spline MEAM (force field) run on body-centered cubic molybdenum, at 2 GPa finished: volume = 15.8 Å3/atom; vs lab value: Mo (Im-3m) at ambient pressure: volume = 15.59 Å³/atom (diffraction)
PBE+U run on MgBi2CrO6 (R3) finished: maximum local spin moment = 2.770 μ_B
rev-vdW-DF2 run on ordered MoSe0.5Te1.5 (P21/m) finished: volume = 24.6 Å3/atom
revPBE run on alpha-Ti (P63/mmc) finished: lowest zone-center optical phonon frequency (negative if imaginary) = 129.4 cm^-1
DFT (PBEsol) run on La4YLuO9 (Cm), +0.5% biaxial strain in the (100) plane finished: largest Y–ligand distance in the first coordination shell = 2.243 angstrom, strain along the (100) plane normal = -0.566 %
PBE+D3(BJ) run on ordered InTe0.5Se0.5 (Cm), -2.4% uniaxial strain along [100] finished: largest In–ligand distance in the first coordination shell = 2.839 angstrom, ⟨ε⊥⟩ = 0.685 %
DFT (r2SCAN) run on CdSiNSb (P3m1), at 0.5 GPa finished: volume = 21.1 Å3/atom
TPSS run on Hf2V2N3 (R3m) finished: average DOS within approximately ±0.2 eV of the Fermi level = 0.399 states/eV per atom